We ran WC on Mg₂IrCuN₂ [Pmmm] (remark: doubtful: it includes the strain energy of another functional's geometry) and found that its formation enthalpy is -0.2 eV/atom.
We ran B1WC on AgAlSe₂ (silver aluminium diselenide) [I4̄2d] (on the lattice of AgAlS2) and found that its computed band gap is 2.7 eV. As measured, unstrained AgAlSe2 (I-42d) has a band gap of 2.7 eV (powder, diffuse reflectance).
When CdAl₄As₄Te [R3m] is calculated with mBEEF (remark: doubtful), the effective mass of electrons is 0.37 m0.
We ran r2SCAN on Ti₂ZnAl [P4/mmm] and found that its unit-cell edge length a is 2.795 angstrom, its cell length c is 7.984 angstrom, its D_calc is 5.008 g/cm³ and its average nearest-neighbor distance is 2.794 angstrom.
When InAlB₂P₄ [Pmm2] (at 10 GPa) is calculated with LDA, the cell volume per atom is 15 Å^3/atom.
We ran r2SCAN on Rh2Ge [P-62m] and found that its formation enthalpy is -0.4 eV/atom.
We ran GFN1-xTB (tight binding) on Ga₄BP₅ [I4̄m2] (remark: without LO-TO splitting) and found that its maximum zone-center phonon frequency (no LO-TO splitting) is 572 cm⁻¹.
We ran r2SCAN on Hf₂Ru₃Sn [P3̄m1] and found that its cell volume per atom is 17 Å^3/atom.
We ran r2SCAN on BaPbSO₆ [P312] (remark: without LO-TO splitting) and found that its maximum zone-center phonon frequency (no LO-TO splitting) is 708 cm⁻¹.
When CoCuPt8 [Cmmm] is calculated with PBEsol, the formation enthalpy is 0.0 eV/atom.
When Ag₂CuSiS₄ [I4̄] is calculated with vdW-DF3-opt2, the average DOS within approximately ±0.2 eV of the Fermi level is 0.772 states/eV per atom.
When MgPb₂SnS₄ [P2/m] (+1.2% uniaxial strain along [100]) is calculated with r2SCAN (remark: without LO-TO splitting), the maximum zone-center phonon frequency (no LO-TO splitting) is 248 cm⁻¹.
When CdGaSbTe [R3m] (+2.25% biaxial strain in the (0001) plane) is calculated with LDA, the energy difference ΔE with respect to the unstrained lattice is 8.632 meV atom⁻¹ and the mean in-plane stress (negative in compression) is 1.976 GPa.
When GaAl₂P₃ [P3m1] (-2.4% biaxial strain in the (0001) plane) is calculated with PET-MAD-S 1.6+D3(BJ) (machine-learned potential), the energy difference ΔE with respect to the unstrained lattice is 14.25 meV atom⁻¹ and the mean in-plane stress (negative in compression) is -4.908 GPa.
When cubic perovskite BaNbO₃ [Pm3̄m] is calculated with PET-OMAD-S (machine-learned potential), the cell volume per atom is 14 Å^3/atom. Experimentally, BaNbO3 (Pm-3m) has a volume of 13.18 Å³/atom (diffraction).
When BeSe (beryllium selenide) [P4₂/mnm] (-2% uniaxial strain along [001]) is calculated with r2SCAN, the cell volume per atom is 18 Å^3/atom.